Calculated properties

crystal & symmetry & system & method & result & measured \\
\hline
AlLaO$_{5}$Si & #15 & - & r2SCAN & a 6.594 Å; length of lattice vector b 8.784 Å; lattice constant c 6.771 Å; calculated density 4.967 g/cc; average nearest-neighbor distance ⟨d$_{NN}$⟩ 1.762 Å; lattice angle β of the conventional cell 110.9 deg & - \\
FeIr$_{3}$ & #63 & +1% biaxial strain in the (001) plane & PBEsol & a 5.433 Å; length of lattice vector b 9.390 Å; lattice constant c 4.242 Å; calculated density 19.41 g/cc; average nearest-neighbor distance ⟨d$_{NN}$⟩ 2.617 Å; d$_{min}$(Ir–first shell) 2.616 Å & unstrained FeIr3 (chengdeite, Pm-3m): density 19.3 g/cm³ (X-ray density) \\
Ba$_{2}$Cu$_{3}$O$_{5}$ & #71 & - & r2SCAN & a 3.779 Å; length of lattice vector b 3.981 Å; lattice constant c 18.34 Å; calculated density 6.563 g/cc; average nearest-neighbor distance ⟨d$_{NN}$⟩ 2.111 Å & - \\
Y6C2N & C2/m & - & r2SCAN & a 15.87 Å; length of lattice vector b 3.587 Å; lattice constant c 7.310 Å; calculated density 4.721 g/cc; average nearest-neighbor distance ⟨d$_{NN}$⟩ 2.451 Å; lattice angle β of the conventional cell 105.0 deg & - \\
Mn3SnGe2 & P6/mmm & - & PBEsol & a 5.223 Å; lattice constant c 3.913 Å; calculated density 7.701 g/cc; average nearest-neighbor distance ⟨d$_{NN}$⟩ 2.494 Å & - \\
NbPdSi & Pnma & - & r2SCAN & a 6.464 Å; length of lattice vector b 3.752 Å; lattice constant c 7.451 Å; calculated density 8.358 g/cc; average nearest-neighbor distance ⟨d$_{NN}$⟩ 2.509 Å; d$_{min}$(Si–first shell) 2.418 Å & a = 6.43, b = 3.767, c = 7.444 Å (Guinier powder X-ray diffraction, on the paper's own axes) \\
ordered Sn$_{0.5}$Si$_{3.5}$C & #8 & - & r2SCAN & a 11.98 Å; length of lattice vector b 3.624 Å; lattice constant c 8.902 Å; calculated density 3.321 g/cc; average nearest-neighbor distance ⟨d$_{NN}$⟩ 2.118 Å; lattice angle β of the conventional cell 118.6 deg & - \\
pentafluorophenylsilver & #63 & - & HSE06+D3 & a 10.04 Å; length of lattice vector b 11.35 Å; lattice constant c 5.664 Å; calculated density 2.830 g/cc; average nearest-neighbor distance ⟨d$_{NN}$⟩ 1.415 Å; d$_{min}$(F–first shell) 1.330 Å & a = 9.87, b = 11.4, c = 5.612 Å (173 K, diffraction, on the paper's own axes) \\
ordered Sr$_{0.5}$Ca$_{0.5}$ZnCl$_{4}$ & #82 & - & r2SCAN & a 6.428 Å; lattice constant c 14.17 Å; calculated density 3.074 g/cc; average nearest-neighbor distance ⟨d$_{NN}$⟩ 2.390 Å & - \\
C$_{18}$H$_{8}$N$_{4}$O$_{2}$ & #12 & - & r²SCAN+D3(BJ) & a 10.34 Å; length of lattice vector b 15.96 Å; lattice constant c 3.719 Å; calculated density 1.694 g/cc; average nearest-neighbor distance ⟨d$_{NN}$⟩ 1.201 Å; lattice angle β of the conventional cell 94.10 deg & a = 10.591, b = 16.035, c = 3.802 Å (296 K, X-ray diffraction, on the paper's own axes) \\
AlGa$_{2}$N$_{2}$Sb & #186 & at 1.5 GPa & r²SCAN+D3(BJ) & a 3.131 Å; lattice constant c 22.26 Å; calculated density 5.556 g/cc; average nearest-neighbor distance ⟨d$_{NN}$⟩ 2.041 Å; d$_{min}$(Ga–first shell) 1.930 Å; d$_{max}$ from Ga to its first coordination shell 1.938 Å & - \\
ZrTi2PdSi4 & Pm & +2.4% biaxial strain in the (010) plane & r2SCAN & a 5.295 Å; length of lattice vector b 3.625 Å; lattice constant c 6.691 Å; calculated density 5.263 g/cc; average nearest-neighbor distance ⟨d$_{NN}$⟩ 2.541 Å; d$_{min}$(Ti–first shell) 2.573 Å & - \\
HfZr$_{2}$NbO$_{8}$ & I4/mmm & - & r2SCAN & a 5.051 Å; lattice constant c 10.10 Å; calculated density 7.502 g/cc; average nearest-neighbor distance ⟨d$_{NN}$⟩ 2.178 Å & - \\
NaBiS2 & I41/amd & - & PBEsol & a 5.624 Å; lattice constant c 11.62 Å; calculated density 5.352 g/cc; average nearest-neighbor distance ⟨d$_{NN}$⟩ 2.801 Å; d$_{min}$(S–first shell) 2.797 Å; d$_{max}$ from S to its first coordination shell 3.012 Å & - \\
MoPd & Pmma & +3% biaxial strain in the (100) plane & r2SCAN & a 4.375 Å; length of lattice vector b 2.800 Å; lattice constant c 5.105 Å; calculated density 10.75 g/cc; average nearest-neighbor distance ⟨d$_{NN}$⟩ 2.722 Å; d$_{min}$(Pd–first shell) 2.738 Å & - \\
strontium peroxide & #62 & -1.6% biaxial strain in the (001) plane & PBEsol & a 8.050 Å; length of lattice vector b 4.790 Å; lattice constant c 5.279 Å; calculated density 3.903 g/cc; average nearest-neighbor distance ⟨d$_{NN}$⟩ 1.820 Å; d$_{min}$(O–first shell) 1.486 Å & unstrained SrO2 (I4/mmm): density 4.78 g/cm³ \\